DFT results

NbO8TiV2 in Imm2
functional: HSE06
net magnetization: 0.2 μ_B/atom

SnSiS2Se2 in P2/m
functional: PBE+D3(BJ)
volume: 22 Å³/atom

AlN2P in R3m
functional: LDA
E_form: -0.5 eV atom⁻¹

Cr3Ge2 in P-6m2
functional: PBEsol
calculated electronic band gap: 0.0 eV

Cd4HgS5 in Imm2
functional: LDA
volume: 24 Å³/atom

O2V in P21/c
functional: PBE
volume: 9 Å³/atom
lab value: volume 9.84 Å³/atom (diffraction)

Cr2HfN7Ti4 in R3m
functional: MACE-MPA-0 (machine-learned potential)
Voigt–Reuss–Hill shear modulus: 122.0 GPa
aggregate Young's modulus Y (VRH): 310.9 GPa
C11: 398.1 GPa
C12: 143.3 GPa
C13: 158.7 GPa
C33: 351.7 GPa

Mo4S3Te5 in Pm, +3% isotropic strain within the (001) plane
functional: PBE+D3(BJ)
a: 5.943 angstrom
b: 3.454 angstrom
cell length c: 13.34 angstrom
calculated density: 6.785 g/cm3
mean nearest-neighbor separation: 2.548 angstrom
shortest bond length from Mo to its first coordination sphere: 2.402 angstrom

As2GeOSi in Cc
functional: r2SCAN
me*: 0.36 m0

Sn3Si2 in Cm
functional: B3LYP
calculated direct gap Eg,dir: 0.967 eV

melilite-type Ba2Ge2MgO7
functional: r2SCAN
volume: 16 Å³/atom

Se5TaV in Pm
functional: PW91
remark: doubtful: it includes the strain energy of another functional's geometry
E_form: -0.4 eV atom⁻¹

F2Pb in P212121
functional: PBE
remark: doubtful: it includes the strain energy of another functional's geometry
E_form: -2.3 eV atom⁻¹
lab value: F2Pb (orthorhombic, Pnma): formation enthalpy -677 kJ/mol

15R-CSi, +2.4% biaxial strain in (0001), no Poisson relaxation
functional: LDA
me*: 0.34 m0
lab value: unstrained CSi (15R, R3m): electron mass 1 m_e

AuC2N2Na in R-3, -0.5% isotropic strain within the (0001) plane
functional: SevenNet-l3i5 (machine-learned potential)
strain energy per atom: 0.070 meV per atom
mean in-plane normal stress in the tension-positive convention: -0.122 GPa

CrN2Nb in P4/mmm
functional: HSE06
net magnetization: 0.6 μ_B/atom

BaClI in F-43m
functional: GW (G0W0@LDA)
calculated direct gap Eg,dir: 6.516 eV

InGaPSb in P3m1, +1.2% biaxial strain in the (0001) plane
functional: MACE-MPA-0+D3(BJ) (machine-learned potential)
strain energy per atom: 2.919 meV per atom
mean in-plane normal stress in the tension-positive convention: 1.399 GPa

GeO6Si2 in C222, +1% uniaxial deformation along [010]
functional: PBEsol
strain energy per atom: 0.279 meV per atom
σ (uniaxial, tension positive): 0.843 GPa

NbSSe, 2D form, cell parameters taken from MoSSe
functional: PBEsol
DOS within ~0.2 eV of EF: 0.905 states/eV per atom

CGa4 in P-43m
functional: r2SCAN
E_form: 0.5 eV atom⁻¹

C5Hf2Si3 in P3m1
functional: PBEsol
remark: doubtful
hole effective mass (harmonic mean over directions): 1.478 m0

Cl2Mn in C2/m, cell parameters taken from MnBr2
functional: LDA
maximum site-projected spin moment: 4.299 μB

perovskite F3RbV
functional: r2SCAN
maximum site-projected spin moment: 2.691 μB

Ge2N4Si in Cc, -1.5% isotropic strain within the (010) plane
functional: PBE
me*: 0.31 m0

MgO in Pm-3n, -2% biaxial strain in the (001) plane
functional: PET-OMAD-S (machine-learned potential)
strain energy per atom: 7.659 meV per atom
mean in-plane normal stress in the tension-positive convention: -4.296 GPa

Sn2SiGeO8 in Pmmn
functional: LDA
remark: doubtful: it includes the strain energy of another functional's geometry
E_form: -2.1 eV atom⁻¹

SSe2V2 in P-3m1
functional: PBE+D3(BJ)
volume: 23 Å³/atom

O7ScSi2Y in C2, +2.4% isotropic strain within the (001) plane
functional: PBEsol
remark: doubtful
me*: 1.94 m0

Ga4PN3 in P-43m, at 10 GPa
functional: r²SCANh
calculated electronic band gap: 0.7 eV

RhSe4Ta, 2D form
functional: PBEsol
electron work function: 5.0 eV

AgPd in P-6m2
functional: r2SCAN
volume: 16 Å³/atom